Computed values

When Al2MnAg (P4/mmm, no. 123) is calculated with PBEsol, the net moment is 0.50 μB per atom.
When ordered WS0.75SeTe0.25 (Cm, no. 8) (-1.6% uniaxial strain along [010]) is calculated with r2SCAN+D3(BJ) (remark: doubtful), the mean electron mass is 0.51 electron masses.
We ran LDA on Ag2BiAsSnS6 (P312) and found that its volume is 20.6 Å³ per atom.
We ran Stillinger-Weber (force field) on ordered ZnSe0.5Te0.5 (P3m1, no. 156) (+3% uniaxial strain along [0001]) and found that its lowest optical phonon at the zone centre (negative if imaginary) is 75.58 cm⁻¹.
We ran LDA on cadmium(II) telluride and found that its theoretical smallest direct gap is 0.491 eV. As measured, it has a band gap of 1.5 eV (bulk).
We ran SevenNet-0 (machine-learned potential) on Mg2ZnS3 (P-3m1, no. 164) and found that its volume is 17.4 Å³ per atom.
When CoNiSn (P3m1, no. 156) is calculated with r²SCAN, the density of states within about 0.2 eV of the Fermi level is 0.546 states/eV per atom, the spin polarisation near the Fermi level is -30.70 % and the largest spin moment on one atom is 1.363 μB.
When Ca2ZrSnO6 (Pmm2, no. 25) is calculated with PBEsol (remark: doubtful), the hole mass (harmonic mean over directions) is 1.624 m_e.
We ran PBEsol on ordered Hf0.6Ti0.4N (R-3m, no. 166) (+2% uniaxial strain along [0001]) and found that its density of states within about 0.2 eV of the Fermi level is 0.389 states/eV per atom, its energy relative to the unstrained cell is 4.691 meV/atom and its uniaxial stress, positive in tension is 7.247 GPa.
When niobium metal is calculated with GFN1-xTB (tight binding), the volume is 19.1 Å³ per atom. As measured, it has a volume of 18.07 Å³/atom (diffraction).
When orthorhombic PtSi (Pnma) (at 1.5 GPa) is calculated with PBEsol, the lattice constant a is 5.570 Å, the lattice constant b is 3.598 Å, the lattice constant c is 5.900 Å, the density is 12.54 g/cm³, the mean distance to the nearest neighbour is 2.420 Å and the mean distance from the Pt site to its 10 nearest neighbours is 2.659 Å. Measurements on PtSi (MnP type, Pnma) at ambient pressure find a density of 12.4 g/cm³. Measurements on PtSi (Pnma) find a = 5.595, b = 3.603, c = 5.932 Å (diffraction, on the paper's own axes).
We ran PBE on Sr2InSbN4 (C2/m, no. 12) (+0.75% biaxial strain in the (001) plane) and found that its volume is 15.1 Å³ per atom.
When ordered Ge1.5Si1.5N4 (C2, no. 5) (-4.5% uniaxial strain along [001]) is calculated with HSE06@PBE, the theoretical band gap is 4.25 eV.
We ran PBE on SnGe2Te3 (P4/mmm, no. 123) and found that its energy of formation is -0.15 eV per atom.
We ran PBEsol on W5Ge3 (P63/mcm) (on the lattice of Ta5Ge3) and found that its theoretical band gap is 0.00 eV.
When WSSe (P-3m1, no. 164) is calculated with HSE06@PBE, the theoretical band gap is 0.69 eV. As measured, WSSe (P3m1) has an optical gap of 1.84 eV (film, 1 layer, photoluminescence band centre).
We ran PBE on ordered Ge0.5Si0.5O2 (I4_1md, no. 109) and found that its mean electron mass is 0.35 electron masses.
When Au4InSb (F-43m, no. 216) (at 4 GPa) is calculated with RPBE, the theoretical band gap is 0.00 eV.
We ran WC on MoIn4 (Immm, no. 71) and found that its density of states within about 0.2 eV of the Fermi level is 0.621 states/eV per atom, its spin polarisation near the Fermi level is -2.91 % and its largest spin moment on one atom is 0.895 μB.
When a freestanding sheet of ordered BiBr1.5I1.5 (+4.8% uniaxial strain in its plane, at right angles to a shortest lattice vector, other dimensions held) is calculated with PBE (remark: doubtful), the electron affinity is 4.22 eV.
We ran MACE-MPA-0 (machine-learned potential) on LaScN2 (P4/mmm, no. 123) (on the lattice of LaLuN2) and found that its lowest optical phonon at the zone centre (negative if imaginary) is -344.9 cm⁻¹.
We ran r²SCAN on AuSbO2 (R-3m, no. 166) and found that its density of states within about 0.2 eV of the Fermi level is 0.539 states/eV per atom and its mean Fermi velocity is 3.714 10⁵ m/s.
We ran r2SCAN+rVV10 on WMoO6 (Amm2) (+3.38% shear strain between [010] and [001]) (remark: doubtful) and found that its hole mass (harmonic mean over directions) is 1.545 m_e.
We ran PBE on ordered In0.75Ga0.25P0.5As0.5 (R3m, no. 160) and found that its elastic constant C44 is 26.99 GPa, its Poisson's ratio (Hill average) is 0.269, its Vickers hardness (empirical estimate) is 4.629 GPa, its longitudinal speed of sound in a polycrystal is 4.451 km/s, its transverse speed of sound in a polycrystal is 2.502 km/s and its elastic Debye temperature is 277.9 K.